ZnSeO3 [R-3] by r2SCAN => electronic permittivity by r2SCAN 3.63
AcMgAgP2 [P3m1] by HSE06 => calculated least direct gap 1.99 eV
CdInAlTe4 [I-4] by HSE06 => volume 34.4 Å³ per atom
tetragonal Ruddlesden-Popper Sr3Hf2O7 [I4/mmm], no spin by PBE => volume 15.0 Å³ per atom
β-silver metavanadate [C2/m] by r2SCAN => volume 13.4 Å³ per atom [experiment: AgVO3 (C2/c): volume 14.08 Å³/atom (diffraction)]
OsSiSe [Pmn21], no spin by r2SCAN => calculated least direct gap 1.04 eV
Mg2RuH4 [Cmcm] by r2SCANh => calculated least direct gap 2.96 eV, density 3.68 g/cm³, energy above competing phases -45 meV/atom
CsGaCrF6 [P41] by r2SCAN+rVV10 => formation energy -2.96 eV per atom
potassium enneachloroditungstate(III) [P63/m] by HSEsol => calculated band gap 2.22 eV
EuIrSb [Pnma] by r2SCAN => shear modulus 42 GPa, Young's modulus 111 GPa
Li4NiCu7Si4 [P-43m] by r2SCAN => formation energy -0.24 eV per atom
Y2Mn3S6 [C2/m] by r2SCAN => density 3.82 g/cm³, cohesive energy 4.89 eV/atom
Cs3TlF6 [P21/c] by r2SCAN => volume 23.6 Å³ per atom [experiment: Cs3TlF6 (I4/mmm): volume 22.22 Å³/atom (diffraction)]
LiHgPO4 [P-421m] by r2SCAN+rVV10 => net magnetic moment 0.00 μB per atom
2H-aluminium phosphide by HSE06 => formation energy -0.73 eV per atom [experiment: AlP (F-43m): formation enthalpy -39.8 kcal/mol (298 K)]
Nb2Tc [I4/mmm] by r2SCAN => net magnetic moment 0.00 μB per atom